First-principles data

InGa6AlN8 (space group Pm) (+0.5% biaxial strain in the (010) plane) was studied in HSE06@PBE, where its calculated electronic band gap equals 2.64 eV.
monoclinic TiGeO4 (space group #14) (-4.5% uniaxial strain along [100]) was studied in PBEsol (remark: doubtful), where its ε(0) equals 126.2.
Within PBEsol, rhombohedral Nb2Ti2ZrN5 (space group #160) is found to have a density of electronic states g(E) within roughly 0.2 eV on either side of the Fermi level of 0.396 states/eV per atom.
Within r²SCAN, tetragonal VFeSr2O6 (space group #87) is found to have a total magnetic moment per atom of 0.00 μB/atom.
tetragonal Bi2AlGa (space group #115) was studied in r²SCAN+rVV10, where its volume equals 32.1 Å³ per atom.
Within PBEsol, HfZr3O8 (space group P-42m) is found to have a lattice constant a of 5.061 Å, a lattice parameter c of 5.165 Å, a volumetric mass density of 7.284 g/cm3, a nearest-neighbor distance averaged over all atoms of 2.066 Å, a minimum first-shell distance around Hf of 2.050 Å and a longest Hf–neighbour distance in the first coordination sphere of 2.050 Å.
Within PET-MAD-S 1.6 (machine-learned potential), hexagonal Si2GeSn (space group #187) is found to have a volume of 24.2 Å³ per atom.
Within HSE06, orthorhombic VCu3Se2S2 (space group #35) is found to have a calculated electronic band gap of 1.89 eV.
Within LDA, cubic Al4YCe (space group #216) (remark: doubtful) is found to have a density of electronic states g(E) within roughly 0.2 eV on either side of the Fermi level of 1.423 states/eV per atom.
TaMo2B6 (space group P6/mmm) was studied in PBEsol, where its E_f equals -0.46 eV atom⁻¹.
cubic ZrO2 was studied in LDA (VWN), where its electron effective mass m* equals 0.77 m₀.
Pb4C3Ge (space group Amm2) was studied in r²SCAN, where its density of electronic states g(E) within roughly 0.2 eV on either side of the Fermi level equals 0.167 states/eV per atom.
GaN (+3% biaxial strain in the (0001) plane, other dimensions held) was studied in GLLB-SC, where its hole conductivity effective mass (directional harmonic mean) equals 0.368 m₀. When unstrained GaN (wurtzite, P63mc) is measured, the hole mass is 0.8 m_e (approximate).
Within PET-OMAD-S (machine-learned potential), trigonal Hg3CdS2Se2 (space group #156) is found to have a c44 of 11.48 GPa.
Within MACE-MPA-0 (machine-learned potential), tetragonal ZnInCdPd (space group #99) is found to have an E_f of -0.21 eV atom⁻¹.
Within r²SCAN, a sheet of TiZr2S6 is found to have an electron affinity of 5.59 eV.
rhombohedral Cr3NaK2F12 (space group #166) was studied in PBE+U, where its E_f equals -3.09 eV atom⁻¹.
Within revPBE+D3(BJ), rhombohedral ZnCs4PAs (space group #160) is found to have an electron effective mass m* of 0.29 m₀.
monoclinic ZnI2O6 (space group #4) (+1.5% biaxial strain in the (001) plane, other dimensions held) was studied in PBE0@PBE (remark: doubtful: the k-points may have missed a band edge, or a crossing of bands), where its calculated electronic band gap equals 5.61 eV. In the lab, unstrained ZnI2O6 (P21) shows an optical gap of 3.9 eV (at room temperature, by optical absorption).
Within PBEsol, TiO2 (space group P6222) is found to have a volume of 19.6 Å³ per atom. In experiments on TiO2 (P42/mnm), the volume is 10.40 Å³/atom (diffraction).
Within PBE+D3(BJ), SiS2-type BeI2 (remark: doubtful) is found to have an electron effective mass m* of 0.91 m₀.
cubic Ag2O (space group #224) was studied in WC, where its volume equals 17.5 Å³ per atom. Experimentally, it has a volume of 17.98 Å³/atom (diffraction).
Within LDA, Ti3Zr2N5 (space group R-3m) is found to have a volume of 10.1 Å³ per atom.
Within revPBE, cubic TlO4Cl (space group #216) (+0.75% biaxial strain in the (110) plane) (remark: doubtful) is found to have a hole conductivity effective mass (directional harmonic mean) of 3.545 m₀.
monoclinic GaFe2P (space group #4) (+3% biaxial strain in the (001) plane) was studied in PBEsol, where its lattice constant a equals 4.639 Å, its lattice constant b equals 4.624 Å, its lattice parameter c equals 4.398 Å, its volumetric mass density equals 7.492 g/cm3, its nearest-neighbor distance averaged over all atoms equals 2.246 Å and its minimum first-shell distance around Ga equals 2.386 Å.
CdSn2GeO4 (space group Cm) (at 3 GPa) was studied in HSE06@PBE, where its calculated electronic band gap equals 1.27 eV.
Within MACE-MPA-0 (machine-learned potential), rhombohedral Al2CS (space group #160) is found to have an isotropic shear modulus μ (Hill approximation) of 56.01 GPa, an E_Hill of 141.5 GPa, a c11 of 227.8 GPa, a c12 of 88.54 GPa, a c13 of 31.48 GPa and a c33 of 165.1 GPa.
monoclinic Pt3TiSi3Ge (space group #6) was studied in PBE (remark: doubtful: it includes the strain energy of another functional's geometry), where its E_f equals -0.53 eV atom⁻¹.
WMoO6 (space group P4/mmm) was studied in SCAN (remark: doubtful: it includes the strain energy of another functional's geometry), where its E_f equals -2.14 eV atom⁻¹.
Within RPBE, a two-dimensional (2D) nanosheet of LaOBiS2 (+1% biaxial strain in its plane) is found to have an electron affinity of 4.34 eV.
tetragonal HfTiPb2O6 (space group #123) was studied in PBEsol, where its E_f equals -2.50 eV atom⁻¹.
Within PBEsol, tetragonal Ni2HfSi2 (space group #139) (+2% uniaxial strain along [001]) is found to have an average strain perpendicular to the loading direction of -0.763 %.